First-principles data

Calculations on Ca<sub>2</sub>SrTeSe<sub>2</sub> (space group Cm) with PET-OMat-S (machine-learned potential) yield a volume per atom of 30 Å^3/atom.
Calculations on hcp Sr (space group P63/mmc) with PET-OMAD-S (machine-learned potential) yield a volume per atom of 52 Å^3/atom. As measured, Sr (Fm-3m) has a volume of 56.32 Å³/atom (diffraction).
With DFT (LDA), we obtain for B19 PtV (space group Pmma) a volume per atom of 13 Å^3/atom. In experiments on PtV (P4/mmm), the volume is 14.08 Å³/atom (diffraction).
With DFT (LDA), we obtain for CaAl2Si2-type BaCd2As2 (space group P-3m1) a volume per atom of 26 Å^3/atom.
With DFT (LDA), we obtain for WC (space group Cmcm) a volume per atom of 11 Å^3/atom. Experiment gives WC (P-6m2) a volume of 10.32 Å³/atom (diffraction).
Calculations on In6P4SbAs (space group Cm) (-3% biaxial strain in the (010) plane) with DFT-PBEsol yield a volume per atom of 26 Å^3/atom.
Calculations on Tl2Ga2AlSb5 (space group R3m) with DFT-r2SCAN yield a volume per atom of 32 Å^3/atom.
With rev-vdW-DF2, we obtain for AgTiZr (space group I4mm) a volume per atom of 19 Å^3/atom.
With DFT-PBEsol, we obtain for ordered Sc<sub>0.5</sub>Al<sub>0.5</sub>N (space group Pmn2<sub>1</sub>) a volume per atom of 12 Å^3/atom.
With DFT-HSE06, we obtain for GaNi<sub>4</sub>Nb (space group C2/m) (+2% biaxial strain in the (010) plane) (remark: doubtful: it relaxed to a cell whose proportions differ from the given one's by over 8%) a volume per atom of 12 Å^3/atom.
With rev-vdW-DF2, we obtain for Al<sub>4</sub>Ni<sub>3</sub>Fe (space group P4/mmm) (-2.4% biaxial strain in the (100) plane) a volume per atom of 12 Å^3/atom.
With MS-B86bl, we obtain for BaCuGaSi2 (space group I-4m2) a volume per atom of 20 Å^3/atom.
Calculations on ordered BeCd<sub>0.5</sub>Zn<sub>0.5</sub>Se<sub>2</sub> (space group Amm2) with DFT-PBEsol yield a volume per atom of 21 Å^3/atom.
Calculations on ordered YCo<sub>2</sub>Al<sub>0.5</sub>Ga<sub>1.5</sub> (space group Amm2) with DFT-PBEsol yield a volume per atom of 16 Å^3/atom.
With SG4, we obtain for Ge2Sc (space group Fmmm) a volume per atom of 18 Å^3/atom.
Calculations on α-ThSiO<sub>4</sub> with MS1 yield a volume per atom of 13 Å^3/atom. In the lab, ThSiO4 (I41/amd) shows a volume of 13.39 Å³/atom (diffraction).
Calculations on ordered Hf<sub>0.5</sub>Ti<sub>0.5</sub>Zn (space group Fm-3m) with WC yield a volume per atom of 16 Å^3/atom.
Calculations on LaBaI<sub>5</sub> (space group C2/c) with DFT-r2SCAN yield a volume per atom of 41 Å^3/atom.
Calculations on LiF (space group P6<sub>3</sub>/mmc) with DFT-r2SCAN yield a volume per atom of 9 Å^3/atom. Measurements on LiF (Fm-3m) find a volume of 8.17 Å³/atom (diffraction).
Calculations on MoNbTiGe (space group P4mm) with r2SCAN+rVV10 yield a volume per atom of 16 Å^3/atom.
Calculations on Pt<sub>2</sub>Mo (space group Immm) (-0.8% biaxial strain in the (100) plane) with DFT-HSE06 yield a volume per atom of 15 Å^3/atom. Experiment gives unstrained Pt2Mo (Immm) a volume of 15.06 Å³/atom (diffraction).
With r2SCAN+D3(BJ)-ATM, we obtain for WScSr<sub>2</sub>S<sub>3</sub>O<sub>3</sub> (space group Cm) a volume per atom of 18 Å^3/atom.
With SevenNet-0 (machine-learned potential), we obtain for BiYO<sub>2</sub>F<sub>2</sub> (space group P-4m2) a volume per atom of 14 Å^3/atom.
With HISS, we obtain for SnInCu (space group P4<sub>2</sub>/mmc) a volume per atom of 21 Å^3/atom.
Calculations on MoInO<sub>4</sub>F (space group C2/m) (+1.5% uniaxial strain along [001]) with DFT-r2SCAN yield a volume per atom of 17 Å^3/atom.
Calculations on CdIrSr<sub>2</sub> (space group Cm) with DFT (LDA) yield a volume per atom of 31 Å^3/atom.
With DFT-r2SCAN, we obtain for HfY<sub>2</sub>O<sub>5</sub> (space group C2/c) a volume per atom of 14 Å^3/atom.
Calculations on CdAg<sub>2</sub>GeTe<sub>2</sub>Se<sub>2</sub> (space group C2) (-0.75% biaxial strain in the (100) plane) with DFT-PBEsol yield a volume per atom of 28 Å^3/atom.
Calculations on ordered Zn<sub>1.5</sub>Cd<sub>0.5</sub>As<sub>2</sub>O<sub>7</sub> (space group P1) with DFT-r2SCAN yield a volume per atom of 12 Å^3/atom.
Calculations on NaHSe (space group I4mm) with DFT (LDA) yield a volume per atom of 20 Å^3/atom.
With PET-OMat-S (machine-learned potential), we obtain for ordered Sn<sub>0.2</sub>Ge<sub>0.8</sub> (space group R3m) (+1.6% uniaxial strain along [0001]) a volume per atom of 27 Å^3/atom.
Calculations on Cd<sub>2</sub>GeSe<sub>4</sub> (space group I-42m) (+2.4% biaxial strain in the (001) plane) with DFT-r2SCAN yield a volume per atom of 29 Å^3/atom.